Computed values

Calculations on rhombohedral Sr₂AuCu (R3m, no. 160) with vdW-DF-cx (remark: doubtful) yield an average band velocity magnitude at E_F of 5.009 10⁵ m/s, a Drude plasma energy ħω_p along the c axis of 3.978 eV and a product of resistivity and electron mean free path along the c direction of 20.13 10⁻¹⁶ Ω m².
With PET-MAD-S 1.6 (machine-learned potential), we obtain for tetragonal CaZrN₂ (P4/nmm, no. 129) a cell volume per atom of 16.0 Å^3/atom.
Calculations on BaAlP2O8 (P-3m1) with HSE06 yield a cell volume per atom of 13.6 Å^3/atom.
Calculations on hexagonal CuYIn (P6₃/mmc, no. 194) with HSE06 yield an average DOS within approximately ±0.2 eV of the Fermi level of 0.429 states/eV per atom, a polycrystalline shear modulus in the Voigt-Reuss-Hill approximation of 43.35 GPa, a Hill-averaged Young's modulus of 108.1 GPa, a Hill-averaged Poisson ratio of 0.247, a longitudinal sound velocity v_l (polycrystalline) of 4.368 km/s and a v_t (polycrystal) of 2.531 km/s.
Calculations on tetragonal Al₂PAs (P-4m2, no. 115) (at 4 gigapascals) with PBEsol (remark: without LO-TO splitting) yield a highest optical phonon frequency at Γ of 441 cm-1.
With r2SCAN, we obtain for wolframite-type MgMoO4 (P2/c) a lowest zone-center optical phonon frequency (negative if imaginary) of 110.0 cm-1, a mean high-frequency relative permittivity of 4.490 and a directionally averaged long-wavelength refractive index of 2.119. Experiment gives MgMoO4 (C2/m) a refractive index of 1.84 (powder, at 589 nm, greatest principal value, grain immersion in white light).
With PET-OMat-S (machine-learned potential), we obtain for tetragonal Cd₄SnSe₅ (I4/mmm, no. 139) (same cell size and shape as Cd₄SnS₅) a lowest zone-center optical phonon frequency (negative if imaginary) of 28.99 cm-1.
Calculations on trigonal Zr₃S₄Te₂ (P3m1, no. 156) (under biaxial strain of -1% in the (0001) plane) with LAK yield an average DOS within approximately ±0.2 eV of the Fermi level of 0.218 states/eV per atom.
With HSEsol, we obtain for CrB-type vanadium monoboride a computed energy band gap of 0.00 eV. When it is measured, the band gap is 0 eV (metallic, no gap).
With HSE06, we obtain for TaTiSi2As2 (P4mm) a formation enthalpy of -0.67 eV atom⁻¹.
With HSE06, we obtain for monoclinic Hg₂ZnSTe₂ (Cm, no. 8) an electron effective mass m* of 0.05 m_0.
With PBEsol+U, we obtain for AlNbO4 (F-43m) (remark: doubtful) a hole effective mass (harmonic mean over directions) of 2.322 m_0.
Calculations on monoclinic Ba₆Se₃Te₂S (C2/m, no. 12) with MACE-MPA-0 (machine-learned potential) yield a cell volume per atom of 38.9 Å^3/atom.
Calculations on Cu2Si (Immm) with HSE06 yield a formation enthalpy of 0.04 eV atom⁻¹.
Calculations on rhombohedral NaLiSn₂F₆ (R3, no. 146) with r2SCAN (remark: doubtful) yield a computed direct gap E_g,dir of 4.378 eV.
Calculations on tetragonal CdHgZn₂S₄ (I-4, no. 82) with PBEsol yield an electron effective mass m* of 0.11 m_0.
Calculations on tetragonal SiO₂ (silica) (I-4, no. 82) with r2SCAN yield a lattice constant a of 8.739 Å, a c of 5.005 Å and a density of 2.088 g cm⁻³. Experiment gives SiO2 (amorphous, fused quartz fiber) a density of 2.2 g/cm³.
Calculations on LuZrPSe (R3m) with LAK yield a formation enthalpy of -1.53 eV atom⁻¹.
With r2SCAN, we obtain for rhombohedral perovskite potassium niobate a lattice constant a of 5.681 Å, a c of 6.984 Å, a density of 4.594 g cm⁻³, an average distance from each atom to its closest neighbor of 2.067 Å and a mean bond length at the K site for 12-fold coordination of 2.846 Å. In experiments on KNbO3 (rhombic, Amm2), the density is 4.64 g/cm³.
With HSE12, we obtain for trigonal Pb₄Zn₂Se₅Te (P-3m1, no. 164) (same cell size and shape as Pb₄Cd₂Se₅Te) a computed direct gap E_g,dir of 0.930 eV.
Calculations on trigonal GaBP₂ (P3m1, no. 156) with PBEsol yield a formation enthalpy of -0.16 eV atom⁻¹.
With PBEsol, we obtain for rhombohedral InGaNSb (R3m, no. 160) a density of 6.691 g cm⁻³, an average distance from each atom to its closest neighbor of 2.255 Å, a lattice constant a of 3.303 Å, a c of 50.48 Å and a N-site bond length averaged over the 4 nearest neighbours of 2.081 Å.
Calculations on hexagonal Sr₃PdAl₃Ge₂ (P-62m, no. 189) with PBEsol yield a polycrystalline shear modulus in the Voigt-Reuss-Hill approximation of 37.63 GPa, a Hill-averaged Young's modulus of 93.25 GPa, a c11 of 89.52 GPa, a c12 of 37.78 GPa, a c13 of 41.00 GPa and a c33 of 124.2 GPa.
With rVV10, we obtain for rhombohedral Ca₃Sb₂S₄Te₂ (R-3m, no. 166) an electron effective mass m* of 0.21 m_0.
Calculations on orthorhombic Cd₂Mg₂SeTe₃ (Pmm2, no. 25) with PBEsol (remark: doubtful) yield a mean high-frequency relative permittivity of 6.828, an average lattice thermal conductivity at 300 K of 4.071 W m⁻¹ K⁻¹, an average κ_L at 300 K (isotopically pure) of 4.145 W m⁻¹ K⁻¹ and a directionally averaged long-wavelength refractive index of 2.613.
Calculations on monoclinic SrCd₅O₆ (C2/m, no. 12) with r2SCAN (remark: doubtful) yield a hole effective mass (harmonic mean over directions) of 0.966 m_0.
With PET-OMat-S (machine-learned potential), we obtain for orthorhombic NbWAl (Cmcm, no. 63) a bulk modulus B of 184 GPa.
With PBEsol, we obtain for monoclinic Ba₂ZnO₃ (C2/c, no. 15) a computed energy band gap of 2.90 eV.
With DD-r2SCANH, we obtain for OF2 (I41/amd) (at 1 GPa) a computed energy band gap of 11.61 eV.
Calculations on trigonal Si₂GeSn (P3m1, no. 156) with PBEsol yield a cell volume per atom of 24.0 Å^3/atom.
With r2SCAN, we obtain for Ag3Ga2 (P-3m1) (remark: without LO-TO splitting) a highest optical phonon frequency at Γ of 179 cm-1.
Calculations on monoclinic In₃GaN₂SbAs (Cm, no. 8) with HSE06 yield a computed energy band gap of 0.00 eV.